First-principles data

With r2SCAN meta-GGA, we obtain for TaErCa$_2$O$_6$ [Pc] an atomic volume of 12.9 Å³ per atom. Calculations on Zr$_{11}$C$_{10}$O$_2$ [P$\bar{3}$m1] with r2SCAN meta-GGA yield an atomic volume of 12.9 Å³ per atom. Calculations on Zn$_{14}$CuTlS$_{16}$ [Cm] with r2SCANh yield an atomic volume of 19.9 Å³ per atom. With HSEsol, we obtain for GaAuO$_2$ [R$\bar{3}$m] an atomic volume of 11.7 Å³ per atom. Calculations on VCoO$_3$ [P$\bar{1}$] with r2SCAN+U yield an atomic volume of 10.1 Å³ per atom. With r2SCAN+rVV10, we obtain for Ge$_2$S$_3$ [Pnma] an atomic volume of 20.7 Å³ per atom. Calculations on Sm$_3$Sc(HO$_2$)(SeO$_4$)$_4$(OH)$_3$·4H$_2$O [P1] with r2SCAN+rVV10 yield an atomic volume of 10.9 Å³ per atom. With HSE06 hybrid DFT, we obtain for HfRu$_2$Ge [Fm$\bar{3}$m] an atomic volume of 14.9 Å³ per atom. With r2SCAN meta-GGA, we obtain for PuNi3-type Ni$_3$Pr an atomic volume of 15.0 Å³ per atom. With r2SCAN meta-GGA, we obtain for tetragonal potassium hexafluoroantimonate [P4$_2$/mcm] an atomic volume of 16.6 Å³ per atom. Calculations on Co$_4$Mn$_2$Nb$_2$Sb$_3$As [C2] with r2SCAN meta-GGA yield an atomic volume of 16.6 Å³ per atom. With r2SCAN meta-GGA, we obtain for Cu$_3$La$_3$Sb$_4$ [I$\bar{4}$3d] an atomic volume of 24.1 Å³ per atom. Calculations on tantalum pentoxide (Ta$_2$O$_5$) [I4$_1$/amd] with r2SCAN meta-GGA yield an atomic volume of 13.8 Å³ per atom. In the lab, Ta2O5 (Pmmm) shows a volume of 12.73 Å³/atom (diffraction). Calculations on NiLiSi [P4/nmm] with r2SCAN meta-GGA yield an atomic volume of 14.5 Å³ per atom. With r2SCAN+rVV10, we obtain for Ga$_2$TlLi$_3$O$_6$ [Cmc2$_1$] an atomic volume of 11.2 Å³ per atom. Calculations on CuBaAs [P2$_1$3] with revTPSS yield an atomic volume of 24.5 Å³ per atom. Calculations on MgKAs [P4/nmm] with HSE06+D3 yield an atomic volume of 24.9 Å³ per atom. With r2SCAN+rVV10, we obtain for CsBeAlTe2Se [C2221] an atomic volume of 32.1 Å³ per atom. With r2SCAN+rVV10, we obtain for Mg3WN4 [Pm] an atomic volume of 12.8 Å³ per atom. Calculations on In$_3$CuP$_2$Te$_2$ [P$\bar{4}$m2] with r2SCAN+rVV10 yield an atomic volume of 27.6 Å³ per atom. Calculations on ZnMgF$_4$ [Cmcm] with r2SCAN meta-GGA yield an atomic volume of 12.7 Å³ per atom. With r2SCAN meta-GGA, we obtain for Pt$_6$Si$_2$P [I4/mmm] an atomic volume of 15.5 Å³ per atom. Calculations on Mo$_6$KSe$_2$S$_{10}$ [P$\bar{1}$] with r2SCAN meta-GGA yield an atomic volume of 23.8 Å³ per atom. Calculations on Sn$_{16}$Al$_{31}$SbTe$_{16}$ [P2] with HSEsol yield an atomic volume of 29.7 Å³ per atom. With optB86b-vdW, we obtain for Ge$_2$TeSe [Pmc2$_1$] an atomic volume of 25.7 Å³ per atom. Calculations on IrGa$_8$In$_9$Cu$_{18}$O$_{36}$ [P$\bar{3}$m1] with r2SCANh yield an atomic volume of 12.2 Å³ per atom. With r2SCAN meta-GGA, we obtain for BaNi5Ga3 [P-6m2] an atomic volume of 15.6 Å³ per atom. Calculations on CdZn3O4 [I-42m] with r2SCAN+rVV10 yield an atomic volume of 12.7 Å³ per atom. With r2SCAN+rVV10, we obtain for ZnAgTlGeS$_4$ [I$\bar{4}$] an atomic volume of 22.3 Å³ per atom. With r2SCAN meta-GGA, we obtain for AlCuBa [P2$_1$3] an atomic volume of 26.6 Å³ per atom. Calculations on GaNi$_8$Si$_{15}$ [F$\bar{4}$3m] with r2SCAN meta-GGA yield an atomic volume of 13.1 Å³ per atom. With HSE06 hybrid DFT, we obtain for CuLuO$_2$ [R$\bar{3}$m] an atomic volume of 14.7 Å³ per atom.